formula	symmetry	system	expt.	theory	remark	result
Ta4AuC2Sb	P-6m2	-	-	DFT-r2SCAN	-	density of states N(E) averaged over approximately EF ± 0.2 eV 0.286 states/eV per atom
Mn6BGe2	P-62m	-	-	TM	-	density of states N(E) averaged over approximately EF ± 0.2 eV 0.592 states/eV per atom; spin polarization near EF 14.66 %; maximum local spin moment 2.972 Bohr magnetons
CdMoIr2	P4/mmm	-	-	DFT (LDA)	-	density of states N(E) averaged over approximately EF ± 0.2 eV 0.561 states/eV per atom; mean Fermi speed 5.985 10⁵ m/s
NbMn2Fe	P4/mmm	-	-	DFT-r2SCAN	doubtful: it relaxed to a cell whose proportions differ from the given one's by over 8%	density of states N(E) averaged over approximately EF ± 0.2 eV 0.760 states/eV per atom; mean Fermi speed 3.423 10⁵ m/s; spin polarization near EF -62.35 %; arithmetic mean of the Voigt and Reuss shear moduli 43.04 GPa; VRH-averaged elastic modulus E 114.5 GPa; elastic stiffness c11 132.8 GPa
Ge2C3	Imm2	-	-	GFN1-xTB (tight binding)	-	density of states N(E) averaged over approximately EF ± 0.2 eV 0.183 states/eV per atom
Nb2WGe2	P4/mbm	-	-	r2SCAN+SOC	-	density of states N(E) averaged over approximately EF ± 0.2 eV 0.562 states/eV per atom
CoCu3	Cmmm	-	-	DFT-HSE06	-	density of states N(E) averaged over approximately EF ± 0.2 eV 0.156 states/eV per atom; spin polarization near EF 30.84 %; maximum local spin moment 2.185 Bohr magnetons
B20 manganese monogermanide	-	++−− spin pattern	MnGe (B20 cubic, P213): ordered moment 1.83 μB (for Mn, 10 K, neutron powder diffraction)	DFT-PBEsol	-	density of states N(E) averaged over approximately EF ± 0.2 eV 1.123 states/eV per atom; maximum local spin moment 1.142 Bohr magnetons; ΔE vs. the calculation with initially parallel spins 73.94 meV per Mn atom